DFT results

crystal	space group	system	theory	calculated E_g [eV]	experiment
Al₂S₂Se	Cc	-	PBEsol+D3(BJ)	2.7	-
Sr₂Ca₂Ru₄SiGe₃	I4mm	+2.4% isotropic strain within the (001) plane	DFT-HSE06	0.0	-
1T-hafnium diselenide	P3̄m1	3 GPa	r2SCAN+D3(BJ)	0.4	HfSe2 (P-3m1) at ambient pressure: band gap 1.1 eV
Ga₃NP₂	C222	keeping the Al₃NP₂ lattice	DFT-HSE06	1.0	-
LaRu₂SiGeN	I4mm	-	DFT-HSE06	0.0	-
GaPOS₃	P1	+2.4% uniaxial deformation along [001], cell otherwise fixed	vdW-DF	2.6	-
molybdenum trisulfide	Pnma	-	rSCAN	0.9	-
K₂CaZrS₄	P2/m	-	GW (G₀W₀@HSE06)	2.9	-
Cs₄Na₂PAs	P6̄m2	-	r2SCANh	1.1	-
La₃YSc₄Sb₄	I4mm	+1.8% shear deformation between [001] and [100]	HISS	0.0	-
LiNbPtHg	F4̄3m	-	WC	0.7	-
YRu₂GeSi	I4mm	-	AM05	0.0	-
Pb₂ZnO₂BrCl	Cm	-	DFT-r2SCAN	2.8	-
Cs₂PbZnF₆	Fm3̄m	-	optB88-vdW	4.3	-
Cd₂GeTe₄	I4̄	keeping the Hg₂GeTe₄ lattice	WC	0.5	-
Ba2HfZrO6	Fm-3m	-3% biaxial strain in the (001) plane, other dimensions held	r2SCAN+rVV10	3.9	-
half-Heusler lithium zinc arsenide	-	3 GPa	DFT-HSE06	1.6	LiZnAs (F-43m) at ambient pressure: band gap 1.51 eV
Ti₂V₃C₄	C2/m	-	HISS	0.0	-
AlIn₂GaO₆	P6̄m2	keeping the ScIn₂GaO₆ lattice	DFT-HSE06	2.9	-
Zr₂N₂O	I4/mmm	-	DFT-HSE06	2.7	-
strontium hexafluoroplumbate	R3̄	-	PBEsol+D3(BJ)	3.0	-
Au₂Ga₂GeO₆	C2/m	9 GPa	DD-r2SCANH	2.3	-
alpha-ThSi2-type lanthanum digermanide	I4₁/amd	under uniaxial strain of +1.5% in the [001] direction	DFT-HSE06	0.0	unstrained LaGe2 (ThSi2 type (tI12), I41/amd): band gap 0 eV (a metal, no gap)
RuAu	P4/nmm	keeping the NiAu lattice	DFT-r2SCAN	0.0	-
BaSn₂	P6₃/mmc	-	TM	0.0	-
Cu₃AsTe₂Se₂	C2	-	HSEsol+SOC	0.0	-
FrTl2NbSe2S2	Fmm2	-	DFT-HSE06	2.5	-
hexagonal cadmium telluride	-	-	sX-LDA	1.4	CdTe (wurtzite, P63mc): band gap 1.53 eV (nanostructure, micro-photoluminescence)
CoNiGa₂Ge₂	P4̄m2	-	DFT-HSE06	0.0	-
PdCu	P6̄m2	-	PBEsol+SOC	0.0	PdCu (Pm-3m): band gap 0 eV (metallic, no gap)
Na₄PdPtH₄	Cmmm	-	DFT-HSE06	0.0	-
BiSbSe₃	Pmn2₁	-	rVV10	0.7	-